Computed values

| formula | symmetry | system | theory | remark | result | observed |
|---|---|---|---|---|---|---|
| tetragonal YTiSe | P4/nmm | - | DFT-r2SCAN | - | volume 23 Å³ per atom | - |
| chalcopyrite BeGeP$_{2}$ | - | - | PBEsol on HSE06 bands+SOC | - | electron mobility at 300 K (mean over directions) 455.1 cm²/(V s); electron mobility at 300 K (in the basal plane) 547.4 cm²/(V s); electron mobility at 300 K (along c) 270.6 cm²/(V s); hole mobility at 300 K (mean over directions) 381.8 cm²/(V s); hole mobility at 300 K (in the basal plane) 396.9 cm²/(V s); hole mobility at 300 K (along c) 351.6 cm²/(V s) | - |
| hexagonal VSe | P$\bar{6}$m2 | keeping the TiSe lattice | BEEF-vdW | - | density of states within about 0.2 eV of the Fermi level 1.137 states/eV per atom; mean Fermi velocity 2.446 10⁵ m/s | - |
| orthorhombic Ba$_{2}$Zn$_{2}$SiPb | Amm2 | - | DFT-HSE06 | - | density of states within about 0.4 eV of the Fermi level 0.273 states/eV per atom | - |
| tetragonal ScZrIr$_{2}$ | P4/mmm | - | DFT-PBEsol | - | theoretical band gap 0.0 eV | - |
| rhombohedral Ba$_{3}$PtAu$_{2}$As$_{3}$ | R32 | - | SCAN+rVV10 | - | formation energy -1.2 eV per atom | - |
| Ir5Si | Cmmm | - | DFT-HSE06 | - | volume 14 Å³ per atom | - |
| trigonal InAl$_{2}$SbAs$_{2}$ | P3m1 | - | PET-OMAD-S (machine-learned potential) | - | shear modulus (Hill average) 28.56 GPa; Young's modulus (Hill average) 73.20 GPa; elastic constant C11 99.20 GPa; elastic constant C12 36.18 GPa; elastic constant C13 30.66 GPa; elastic constant C33 108.7 GPa | - |
| tetragonal AgZr$_{2}$Sn | I4/mmm | - | DFT-HSE06 | without LO-TO splitting | highest zone-center phonon frequency 200 cm⁻¹ | - |
| cubic CdPtNiPb | F$\bar{4}$3m | - | DFT-r2SCAN | - | theoretical band gap 0.0 eV | - |
| cubic Rb$_{3}$WS$_{4}$ | I$\bar{4}$3m | - | PET-MAD-S 1.6 (machine-learned potential) | - | shear modulus (Hill average) 7.69 GPa; Young's modulus (Hill average) 19.50 GPa; elastic constant C11 42.93 GPa; elastic constant C12 -0.49 GPa; elastic constant C44 3.16 GPa; highest zone-centre vibration of the computed cell 421.3 cm⁻¹ | - |
| orthorhombic ScFeO$_{3}$ | Amm2 | keeping the TiFeO$_{3}$ lattice | DFT-HSE06 | - | largest spin moment on one atom 4.001 μB | unstrained ScFeO3 (R3c): ordered moment 3.71 μB (for Fe, roughly, at 5 K) |
| MgZnTe2 | I-42d | +1% biaxial strain in the (110) plane | DFT (LDA) | without LO-TO splitting | highest zone-center phonon frequency 273 cm⁻¹ | - |
| monoclinic Rb$_{2}$KTlI$_{4}$ | P2/m | - | DFT-PBEsol | doubtful | hole mass (harmonic mean over directions) 1.544 m_e | - |
| triclinic Mg$_{4}$Sn$_{3}$GeAs$_{8}$ | P1 | - | AM05 | - | theoretical band gap 0.6 eV | - |
| cubic RbCaIrH$_{6}$ | F$\bar{4}$3m | - | DFT-HSE06 | - | formation energy -0.5 eV per atom | - |
| orthorhombic TaW$_{2}$MoP$_{4}$ | Amm2 | - | OFR2 | - | formation energy -0.6 eV per atom | - |
| tetragonal CuIn$_{2}$PS$_{2}$ | I$\bar{4}$m2 | - | DFT-HSE06 | - | theoretical smallest direct gap 0.994 eV; hole mass (harmonic mean over directions) 0.342 m_e | - |
| ScSF | Pnma | - | DFT-HSE06 | - | theoretical smallest direct gap 3.273 eV | - |
| Sc7In | Fm-3m | - | AM05 | - | lowest optical phonon at the zone centre (negative if imaginary) 89.61 cm⁻¹ | - |
| kesterite-type CZGS | - | +3% (100) biaxial strain | DFT-HSE06 | - | theoretical smallest direct gap 1.850 eV; energy relative to the unstrained cell 9.989 meV/atom; mean in-plane stress, positive in tension 2.746 GPa | unstrained Cu2ZnGeS4 (kesterite, I-4): band gap 1.85 eV (direct) |
| tetragonal LaSc$_{2}$O$_{4}$I | P4/mmm | - | DFT-HSE06 | - | lowest optical phonon at the zone centre (negative if imaginary) -50.30 cm⁻¹ | - |
| tetragonal Al$_{2}$BP$_{2}$As | I$\bar{4}$m2 | - | vdW-DF | - | hole mass (harmonic mean over directions) 0.314 m_e | - |
| zinc-blende ZnS | F-43m | +2% uniaxial strain along [001] | DFT-r2SCAN | - | energy relative to the unstrained cell 1.486 meV/atom; uniaxial stress, positive in tension 1.246 GPa | - |